Calculated properties

crystal; symmetry; theory; cell volume per atom [Å³/atom]; experiment
C14H14F3NO2; P-1; r²SCAN+rVV10; 8.9; -
BaCuAs; P-6m2; r²SCAN+rVV10; 24.6; -
Ba4PoSe3; Pmmm; r²SCAN+rVV10; 38.5; -
Ti6CoSe2; P-62m; r2SCAN meta-GGA; 15.4; -
Y6AsTe3Se2; C2/m; r²SCAN+rVV10; 26.4; -
CaCu2AlS4; I-42m; r2SCAN meta-GGA; 18.8; -
Ba2RhAg; Amm2; r2SCAN meta-GGA; 31.7; -
Mg4AuSn2; Cmmm; r2SCAN meta-GGA; 22.6; -
NiPd3Cu2; Cmmm; r2SCAN meta-GGA; 13.2; -
Ta4BTe5; C2/m; r2SCAN meta-GGA; 23.1; -
Mn3Ni; P4/mmm; r2SCAN meta-GGA; 13.5; -
Ti11Se4; C2/m; r2SCAN meta-GGA; 16.6; -
ScZrGa; Fmmm; r2SCAN meta-GGA; 20.7; -
Y2MoRu5B2; P4/mbm; r2SCAN meta-GGA; 14.2; -
Y3CSb; P4/mbm; r2SCAN meta-GGA; 23.1; -
K5In3F14; P4/mnc; r2SCAN meta-GGA; 16.9; volume = 16.90 Å³/atom (113 K, diffraction)
Mn2Pd9Au; P4/mmm; r2SCAN meta-GGA; 15.1; -
La3Ir4Al7; C2/m; r2SCAN meta-GGA; 19.2; -
Sc3Pd2Zn9; Immm; r2SCAN meta-GGA; 16.1; -
Ag3Mn3VSe8; R-3m; r2SCAN meta-GGA; 20.9; -
Y2TiRh2; C2/c; r2SCAN meta-GGA; 20.9; -
Ca5YMg6; Immm; r2SCAN meta-GGA; 30.6; -
CaY2Zr3N6; C2/m; r2SCAN meta-GGA; 13.1; -
Sr2Pd6Ge; P-3m1; r2SCAN meta-GGA; 19.0; -